DFT results

| Crystal | Symmetry | System | Functional | Remark | Cell volume per atom [Å^3/atom] | measured |
|---|---|---|---|---|---|---|
| CS14 | R-3m | at 2 GPa | r2SCAN+rVV10 | - | 23 | CS14 (R-3m) at ambient pressure: volume = 25.30 Å³/atom (diffraction) |
| C8H16N2O8S2 | P-1 | at 1.5 GPa | rVV10 | - | 9 | C8H16N2O8S2 (P-1) at ambient pressure: volume = 9.32 Å³/atom (295 K, diffraction) |
| AgLiB2S4 | I-4 | - | r²SCAN | - | 15 | - |
| TaGeSe2 | P6_3/mmc | - | r²SCAN | - | 22 | - |
| Ga2HgPtBa | I-4m2 | - | r²SCAN | - | 23 | - |
| YFe3 | R-3m | - | r²SCAN | - | 16 | - |
| Cu2CeMg | P6_3/mmc | - | r²SCAN | - | 19 | - |
| lead(II) telluride (PbTe) | P6_3/mmc | - | PET-MAD-S 1.6 (machine-learned potential) | - | 35 | PbTe (Fm-3m): volume = 33.73 Å³/atom (diffraction) |
| NbZrSiGe | Pmmm | +0.5% biaxial strain in the (100) plane | PBEsol | - | 17 | - |
| CHBr3 | P63 | at 8 GPa | HSE06+D3 | - | 18 | - |
| MgMo3 | Pm-3n | - | r2SCAN+rVV10 | - | 16 | - |
| Pb2KRbAs2 | P3m1 | - | PET-MAD-S 1.6 (machine-learned potential) | - | 34 | - |
| C10H4F2O2Se | Pnma | - | HSE06+D3 | - | 12 | - |
| CsGeF3 | R3c | - | PBEsol | - | 21 | - |
| CaF2 | Pnma | - | PET-MAD-S 1.6+D3(BJ) (machine-learned potential) | - | 12 | CaF2 (Fm-3m): volume = 13.59 Å³/atom (298 K, diffraction) |
| omega-phase titanium | - | - | SCAN | - | 17 | Ti (P63/mmc): volume = 17.66 Å³/atom (diffraction) |
| 4H-silicon carbide | - | started as P63mc | LDA | - | 10 | SiC (R3m): volume = 10.33 Å³/atom (diffraction) |
| K3Na2AuO2Te | P-4m2 | - | TM | - | 26 | - |
| xenon (Xe) | Im-3m | at 3 GPa | rVV10 | - | 44 | - |
| Y2Ru3Cu | R-3m | - | r²SCAN | - | 17 | - |
| Sn2Ir2La | I4/mmm | - | HSE06 | - | 22 | - |
| Pt2Nb3TaSi4 | Cm | - | r²SCAN | - | 15 | - |
| InSc2SbO6 | R3 | - | r²SCAN | - | 13 | - |
| SmSeF | P4/nmm | - | PBEsol | - | 18 | - |
| SnW2S6 | P3m1 | - | rev-vdW-DF2 | - | 19 | - |
| CuInSn6 | R-3 | - | SevenNet-l3i5 (machine-learned potential) | doubtful: it relaxed to a cell whose proportions differ from the given one's by over 8% | 26 | - |
| oxygen (O) | P4_2/mnm | at 6 GPa | HSE06+D3 | - | 13 | - |
| YbPd2Pt | P4/mmm | +0.8% biaxial strain in the (001) plane | r2SCAN+D3(BJ)-ATM | - | 17 | - |
| hexagonal molybdenum disilicide | - | -1% uniaxial strain along [11-20] | PBEsol | - | 13 | unstrained MoSi2 (I4/mmm): volume = 13.42 Å³/atom (diffraction) |
| TiS | P63/mmc | - | HSE06 | - | 14 | volume = 15.18 Å³/atom (diffraction) |
| C5H4F2OS2 | C2/c | +1.5% biaxial strain in the (100) plane | HSE06+D3 | - | 14 | - |
| Zn2Cd3Se2Te3 | Imm2 | - | PET-OMat-S (machine-learned potential) | - | 31 | - |